Simulation summary

Task: estimate the HSE result for SnCoCd₂ (space group P6₃/mmc) (remark: without LO-TO splitting).
Answer: maximum zone-center phonon frequency (no LO-TO splitting) 214 cm⁻¹

In the lab, unstrained CaSi2 (layered Zintl phase, R-3m) shows a highest zone-centre phonon of 415 cm⁻¹ (powder, Raman spectroscopy).
Q: What does r²SCAN give for CaSi₂ (calcium disilicide) (space group P6/mmm) (lattice fixed to that of BaSi₂) (remark: without LO-TO splitting)?
A: The maximum zone-center phonon frequency (no LO-TO splitting) is 428 cm⁻¹.

Q: What does PET-OMat-S (machine-learned potential) give for NiMoTi₂ (space group P4/mmm) (remark: without LO-TO splitting)?
A: The maximum zone-center phonon frequency (no LO-TO splitting) is 295 cm⁻¹.

Task: estimate the PET-MAD-S 1.6 (machine-learned potential) result for B₅N₃As₂ (space group Imm2) (remark: without LO-TO splitting).
Answer: maximum zone-center phonon frequency (no LO-TO splitting) 1026 cm⁻¹

Task: estimate the GGA-PBEsol result for NiV₄ (space group C2/m) (under biaxial strain of +1.5% in the (001) plane) (remark: without LO-TO splitting).
Answer: maximum zone-center phonon frequency (no LO-TO splitting) 293 cm⁻¹

Task: estimate the GGA-PBEsol result for Ba2IrZnO6 (space group Fm-3m) (at 3 GPa) (remark: not the ground state; without LO-TO splitting).
Answer: maximum zone-center phonon frequency (no LO-TO splitting) 748 cm⁻¹

Q: What does HSE give for NaAgHgGeSSe3 (space group P1) (remark: without LO-TO splitting)?
A: The maximum zone-center phonon frequency (no LO-TO splitting) is 368 cm⁻¹.

Task: estimate the HSE result for Co₂IrNb (space group P4/mmm) (+1.6% biaxial strain in (110), no Poisson relaxation) (remark: without LO-TO splitting).
Answer: maximum zone-center phonon frequency (no LO-TO splitting) 252 cm⁻¹

In experiments on ScN (Fm-3m), the highest zone-centre phonon is 340.7 cm⁻¹ (film, spectroscopic ellipsometry).
Task: estimate the PET-MAD-S 1.6 (machine-learned potential) result for rock salt scandium(III) nitride (remark: without LO-TO splitting).
Answer: maximum zone-center phonon frequency (no LO-TO splitting) 364 cm⁻¹

Q: What does rev-vdW-DF2 give for Zr₃C₂ (space group P3̄m1) (remark: without LO-TO splitting)?
A: The maximum zone-center phonon frequency (no LO-TO splitting) is 565 cm⁻¹.

Task: estimate the r²SCAN result for CsGeSbI₆ (space group P312) (remark: without LO-TO splitting).
Answer: maximum zone-center phonon frequency (no LO-TO splitting) 161 cm⁻¹

Task: estimate the r²SCAN result for ZrFe₄Si₃ (space group P4/mmm) (remark: without LO-TO splitting).
Answer: maximum zone-center phonon frequency (no LO-TO splitting) 457 cm⁻¹

Q: What does HSEsol give for cubic perovskite MoBaO₃ (space group Pm3̄m) (remark: without LO-TO splitting)?
A: The maximum zone-center phonon frequency (no LO-TO splitting) is 573 cm⁻¹.

Q: What does HSE give for Al₂GaZr (space group I4/mmm) (remark: without LO-TO splitting)?
A: The maximum zone-center phonon frequency (no LO-TO splitting) is 297 cm⁻¹.

Task: estimate the SevenNet-0 (machine-learned potential) result for beta-trilithium antimonide (under +3.6% shear between [110] and [001]) (remark: without LO-TO splitting).
Answer: maximum zone-center phonon frequency (no LO-TO splitting) 311 cm⁻¹

Task: estimate the r²SCAN result for SnHgS₂ (space group R3̄m) (remark: without LO-TO splitting).
Answer: maximum zone-center phonon frequency (no LO-TO splitting) 217 cm⁻¹